First-principles data

Task: estimate the LDA result for a two-dimensional (2D) nanosheet of ordered InSe0.5S0.5 (P3m1) (3L).
Answer: electron effective mass 0.15 m_e

Q: What does LDA give for a (001) slab of Pb3S2Se (Immm) (film thickness 12.7 Å) (remark: doubtful: it includes the strain energy of another functional's geometry)?
A: The surface energy per unit area is 0.6 J/m^2.

Task: estimate the PBEsol result for Co at the Fe position in FeNi3B4 (Pm) (1-in-4 replacement).
Answer: a-axis length 3.904 Å, unit-cell edge length b 2.967 Å, c 5.653 Å, average of the 7 shortest interatomic distances from the doping site 2.109 Å and atomic volume change ΔΩ/Ω0 -0.097 %

Q: What does LDA give for CdHg4STe4 (Cm)?
A: The ΔH_mix relative to Hg5STe4 (Imm2) and Cd5STe4 (Imm2) is 7.033 meV per atom.

Task: estimate the PBE+D3(BJ) result for a two-dimensional (2D) nanosheet of 2H-TaS2 (P63/mmc) (1-layer).
Answer: electron work function 5.9 eV
Experiment gives TaS2 (P63/mmc) a work function of 5.6 eV.

Q: What does PBEsol give for a (010) slab of InGaAlN3 (Cm) (film thickness 9.7 Å)?
A: The nearest-neighbor distance averaged over all atoms is 1.908 Å, the vertical distance between the film's topmost and bottommost nuclei is 8.318 Å and the minimum distance between any two atoms is 1.795 Å.

Q: What does PBEsol give for SnIn2GeO6 (R3)?
A: The a-axis length is 5.435 Å, the c is 15.03 Å, the ρ is 6.699 g/cm³, the nearest-neighbor distance averaged over all atoms is 2.004 Å and the avg. distance from In to its 6 NNs is 2.213 Å.

Q: What does r2SCAN give for N at the O position (site 3 of 8) in ordered Cd0.25Zn0.75O (P3m1) (1-in-24 replacement)?
A: The a-axis length is 3.298 Å, the c is 21.76 Å, the average of the 4 shortest interatomic distances from the doping site is 1.952 Å and the atomic volume change ΔΩ/Ω0 is -0.041 %.